Computed values

According to r2SCAN meta-GGA, c-BAs (temperature: 300) has a lattice thermal conductivity along the most conductive direction at 300 K (BTE, r2SCAN) of 1409.03 W/(m K), a direction-averaged phonon thermal conductivity of the isotopically pure crystal at 300 K from the Boltzmann transport equation with r2SCAN of 1655.95 W/(m K), a four-phonon scattering fraction for heat-carrying modes at 300 K from the Boltzmann transport equation with r2SCAN of 24 %, a phonon mean free path at 50% cumulative lattice thermal conductivity at 300 K (BTE, r2SCAN) of 1303.7 nm, a lattice thermal conductivity along the a axis at 300 K from the Boltzmann transport equation with r2SCAN of 1409.03 W/(m K) and a lattice thermal conductivity along the b axis at 300 K (BTE, r2SCAN) of 1409.03 W/(m K). In experiments on it, the thermal conductivity is 1320 W/(m K) (295 K).
According to r2SCAN+rVV10, CaCd2Sb2 in P-3m1, No. 164 (temperature: 300) has a lattice thermal conductivity along the most conductive direction at 300 K (BTE, r2SCAN) of 2.38 W/(m K), a smallest eigenvalue of the κL tensor at 300 K (r2SCAN-BTE) of 1.80 W/(m K), a κL,max/κL,min at 300 K (r2SCAN, BTE) of 1.32, a direction-averaged phonon thermal conductivity of the isotopically pure crystal at 300 K from the Boltzmann transport equation with r2SCAN of 2.20 W/(m K), a mean fractional phonon linewidth at T = 300 K from r²SCAN Boltzmann transport calculations of 3.7 % and a phonon mean free path at 50% cumulative lattice thermal conductivity at 300 K (BTE, r2SCAN) of 38.5 nm.
At the r2SCAN+D4 level, HfTeSe in P3m1, No. 156 (temperature: 300) shows a lattice thermal conductivity along the most conductive direction at 300 K (BTE, r2SCAN) of 9.00 W/(m K), a minimum over directions of the lattice thermal conductivity (LTC) at 300 K using r²SCAN with a dispersion correction of 1.26 W/(m K), a κL,max/κL,min at 300 K (r2SCAN, BTE) of 7.12, a direction-averaged phonon thermal conductivity of the isotopically pure crystal at 300 K from the Boltzmann transport equation with r2SCAN of 6.48 W/(m K), a mean fractional phonon linewidth at T = 300 K from r²SCAN Boltzmann transport calculations of 1.9 % and a phonon mean free path at 50% cumulative lattice thermal conductivity at 300 K (BTE, r2SCAN) of 62.5 nm.
At the r2SCAN meta-GGA level, Mg2PbP2 in P-3m1, No. 164 (temperature: 300) shows a lattice thermal conductivity along the most conductive direction at 300 K (BTE, r2SCAN) of 1.95 W/(m K), a direction-averaged phonon thermal conductivity of the isotopically pure crystal at 300 K from the Boltzmann transport equation with r2SCAN of 1.75 W/(m K), a four-phonon scattering fraction for heat-carrying modes at 300 K from the Boltzmann transport equation with r2SCAN of 26 % and a phonon mean free path at 50% cumulative lattice thermal conductivity at 300 K (BTE, r2SCAN) of 3.6 nm.
At the r2SCAN meta-GGA level, Ce2N2Te in I4/mmm (temperature: 300) shows a lattice thermal conductivity along the most conductive direction at 300 K (BTE, r2SCAN) of 10.96 W/(m K), a smallest eigenvalue of the κL tensor at 300 K (r2SCAN-BTE) of 3.04 W/(m K), a κL,max/κL,min at 300 K (r2SCAN, BTE) of 3.61, a direction-averaged phonon thermal conductivity of the isotopically pure crystal at 300 K from the Boltzmann transport equation with r2SCAN of 8.46 W/(m K), a mean fractional phonon linewidth at T = 300 K from r²SCAN Boltzmann transport calculations of 1.5 % and a Wigner coherence term as a fraction of the total lattice thermal conductivity at 300 K (r2SCAN, Boltzmann transport) of 1 %.
At the r2SCAN meta-GGA level, La2YbS4 in I-42d (temperature: 300) shows a lattice thermal conductivity along the most conductive direction at 300 K (BTE, r2SCAN) of 1.33 W/(m K), a smallest eigenvalue of the κL tensor at 300 K (r2SCAN-BTE) of 1.21 W/(m K), a κL,max/κL,min at 300 K (r2SCAN, BTE) of 1.10, a direction-averaged phonon thermal conductivity of the isotopically pure crystal at 300 K from the Boltzmann transport equation with r2SCAN of 1.29 W/(m K), a mean fractional phonon linewidth at T = 300 K from r²SCAN Boltzmann transport calculations of 2.7 % and a Wigner coherence term as a fraction of the total lattice thermal conductivity at 300 K (r2SCAN, Boltzmann transport) of 15 %.
At the r2SCAN meta-GGA level, K2Mg(CO3)2 in R-3m, No. 166 (temperature: 300) shows a lattice thermal conductivity along the most conductive direction at 300 K (BTE, r2SCAN) of 3.08 W/(m K), a direction-averaged phonon thermal conductivity of the isotopically pure crystal at 300 K from the Boltzmann transport equation with r2SCAN of 2.63 W/(m K), a four-phonon scattering fraction for heat-carrying modes at 300 K from the Boltzmann transport equation with r2SCAN of 38 % and a phonon mean free path at 50% cumulative lattice thermal conductivity at 300 K (BTE, r2SCAN) of 7.6 nm.
According to r2SCAN meta-GGA, K2LiInAs2 in Cmce, No. 64 (temperature: 300) has a lattice thermal conductivity along the most conductive direction at 300 K (BTE, r2SCAN) of 2.16 W/(m K), a direction-averaged phonon thermal conductivity of the isotopically pure crystal at 300 K from the Boltzmann transport equation with r2SCAN of 1.76 W/(m K), a four-phonon scattering fraction for heat-carrying modes at 300 K from the Boltzmann transport equation with r2SCAN of 7 % and a phonon mean free path at 50% cumulative lattice thermal conductivity at 300 K (BTE, r2SCAN) of 23.2 nm.